Calculated properties

formula & symmetry & case & method & remark & result & experiment \\
\hline
V2CrFe9 & P4/mmm & - & GGA-PBEsol & doubtful: it relaxed to a cell whose proportions differ from the given one's by over 8% & min. optical phonon freq. at Γ (imag. as negative) 124.3 cm-1 & - \\
C6H4BCl3N2S & C2/m & - & rVV10 & - & min. optical phonon freq. at Γ (imag. as negative) 52.76 cm-1 & - \\
AlC2V4Zn & P-6m2 & +3% axial strain in the [1-100] direction & HISS & - & D(E) averaged from about 0.2 eV below to about 0.2 eV above E_F 0.462 states/eV per atom; strain energy per atom 8.722 meV atom⁻¹; uniaxial stress σ (positive in tension) 7.978 GPa & - \\
CsKNaP & P-3m1 & - & r²SCAN & - & ΔH_f -0.4 eV atom⁻¹ & - \\
HfS3Sr & R-3 & - & HSE & - & calculated minimum direct band gap 3.498 eV; 50th-percentile optical transition energy 6.900 eV & - \\
WSn3S4Se4 & R3m & - & SCAN & doubtful: it includes the strain energy of another functional's geometry & ΔH_f -0.3 eV atom⁻¹ & - \\
HNbSSe & R3m & - & TM & - & hole effective mass (harmonic mean over directions) 0.806 m_0 & - \\
Hg4S4SnTe & R3m & - & rev-vdW-DF2 & doubtful & D(E) averaged from about 0.2 eV below to about 0.2 eV above E_F 0.266 states/eV per atom & - \\
HfO6TaY & P-31c & - & SOGGA11 & - & ΔH_f -3.0 eV atom⁻¹ & - \\
CFe2 & I4/mcm & at a pressure of 12 GPa & BEEF-vdW & - & D(E) averaged from about 0.2 eV below to about 0.2 eV above E_F 0.793 states/eV per atom; spin polarization near the Fermi level -38.82 %; maximum spin magnetic moment on a single atom 1.842 μB; MAE per atom (> 0 for easy axis) -0.020 meV atom⁻¹; MCA energy density (+ easy axis, − easy plane) -0.374 MJ/m³; element-resolved orbital moment for the most magnetic element 0.032 μB & - \\
F6IRb & R-3m & - & revM11 & - & photon energy at which the absorption coefficient reaches 10 μm⁻¹ 10.46 eV; reflectivity at 589 nm 3.262 %; index of refraction n for 589 nm light 1.441; extinction coefficient k at 589 nm 0.000; index of refraction n for 193 nm light 1.517; extinction coefficient k at 193 nm 0.000 & - \\
KSe2Ti & C2/c & at the lattice parameters of RbTiSe2 & LAK & - & magnetization M 0.2 Bohr magnetons per atom & - \\
Cr2TiTaN4 & Cm & - & mBEEF & doubtful: the cells may differ in a second way, such as a distortion that only some of them made, so their differences needn't come from the stated change & maximum spin magnetic moment on a single atom 2.674 μB & - \\
CoMgRhZr & P-42m & - & LDA & - & D(E) averaged from about 0.4 eV below to about 0.4 eV above E_F 0.434 states/eV per atom & - \\
InSb2Zn2 & Fmm2 & - & rMS-RPBEl & - & calculated bandgap 0.0 eV & - \\
InS & - & 2D sheet & HSE06@PBE & - & electron affinity 4.3 eV & - \\
BeCd5SSe5 & P3m1 & - & HLE17 & - & hole effective mass (harmonic mean over directions) 0.502 m_0 & - \\
ordered Ta0.5Nb0.5Zn2Tl & P4/mmm & (110)-plane biaxial strain: +1% & GGA-PBEsol & - & calculated bandgap 0.0 eV & - \\
Na2FeC5N6H4O3 & Pnnm & (001)-plane biaxial strain: -1% & LDA & - & m_e* 8.85 m_0 & - \\
Ba2LuO6W & Fm-3m & - & OFR2 & - & D(E) averaged from about 0.2 eV below to about 0.2 eV above E_F 0.290 states/eV per atom & - \\
ScFeC2 & Amm2 & - & HISS & - & calculated bandgap 0.0 eV & - \\
Ir10NbV & C2/m & - & GGA-PBEsol & - & ΔH_f -0.3 eV atom⁻¹ & - \\
Sn2Te8TiW & C2/m & - & HSE & - & D(E) averaged from about 0.4 eV below to about 0.4 eV above E_F 0.450 states/eV per atom & - \\
Gd2C & R-3m & -3% uniaxial strain along [0001] & PBEsol+SOC & - & magnetization M 5.1 Bohr magnetons per atom & unstrained Gd2C (anti-CdCl2-type layered rhombohedral, R-3m): saturation moment per atom = 5.2 μB (single crystal, 2 K, vibrating sample magnetometry) \\
KSnAs & P63mc & -2% biaxial strain in the (10-10) plane & HSE06@PBE & - & calculated minimum direct band gap 0.689 eV & - \\
Co2BiSbO8 & Immm & - & MACE-MPA-0 (machine-learned potential) & - & Voigt–Reuss–Hill shear modulus 57.63 GPa; aggregate Young's modulus Y (VRH) 149.2 GPa; ν (Hill average) 0.294; longitudinal sound speed in the polycrystalline material 5.401 km/s; polycrystalline transverse sound velocity 2.915 km/s; θ_D^el 425.9 K & - \\
Sc2TaN3O & Immm & - & r²SCAN & - & density 6.198 g/cm³; average distance from each atom to its closest neighbor 1.943 Å; a-axis lattice constant 3.849 Å; unit-cell edge length b 3.974 Å; lattice parameter c 11.52 Å; mean radius of the first coordination shell around the scandium site 1.941 Å & - \\
BaGd2NiO5 & Immm & - & PBEsol+DMFT & 4f levels left out & calculated bandgap 2.0 eV & - \\
SSeSn & Pm & - & rev-vdW-DF2 & - & ΔH_f -0.4 eV atom⁻¹ & - \\
beta-MnO2 & - & (001)-plane biaxial strain: +1.5% & GGA-PBEsol & - & magnetization M 0.0 Bohr magnetons per atom & - \\
Fe3Ir2Ni5 & P3m1 & -1.5% axial strain in the [0001] direction & GGA-PBEsol & - & average transverse strain 0.367 % & - \\
CaC2-type C2Y & - & -1% axial strain in the [110] direction & LDA & - & D(E) averaged from about 0.2 eV below to about 0.2 eV above E_F 0.238 states/eV per atom; average v_F 9.912 10⁵ m/s; strain energy per atom 1.039 meV atom⁻¹; uniaxial stress σ (positive in tension) -2.565 GPa & - \\